{"formula": "InGaPSb", "sg": "P3m1", "case": "[1-100], [11-20] shear strain component = +4.5%", "xc": "PBE+SOC", "density of states within about 0.2 eV of the Fermi level [states/eV per atom]": 0.147}
{"formula": "NaLaHf2O6 (sodium lanthanum hafnium oxide)", "sg": "Amm2", "xc": "DFT-PBE", "remark": "doubtful: it includes the strain energy of another functional's geometry", "energy of formation [eV/atom]": -3.17}
{"formula": "BaFe2P2Br2", "sg": "C2/m", "xc": "PBEsol+U", "largest spin moment on one atom [μB]": 2.634}
{"formula": "fluorite CaF2", "xc": "DFT-PBEsol", "volume [Å³/atom]": 13.2, "measured": "volume = 13.59 Å³/atom (298 K, diffraction)"}
{"formula": "Cr2AsBr2I", "sg": "Pmm2", "case": "keeping the Cr2PBr2I lattice", "xc": "r2SCAN+rVV10", "density of states within about 0.2 eV of the Fermi level [states/eV per atom]": 0.305, "spin polarisation near the Fermi level [%]": 84.52, "largest spin moment on one atom [μB]": 3.353}
{"formula": "Ba2AlNbO6", "sg": "Fm-3m", "xc": "DFT-PBEsol", "calculated band gap [eV]": 3.08}
{"formula": "RbMn2O3 (rubidium manganese oxide)", "sg": "R-3m", "xc": "PBE+U", "lattice constant a [Å]": 6.273, "lattice constant c [Å]": 19.34}
{"formula": "AgSn intermetallic", "sg": "P-6m2", "case": "keeping the AgAl lattice", "xc": "MACE-MPA-0 (machine-learned potential)", "remark": "without LO-TO splitting", "top optical phonon [cm-1]": 251}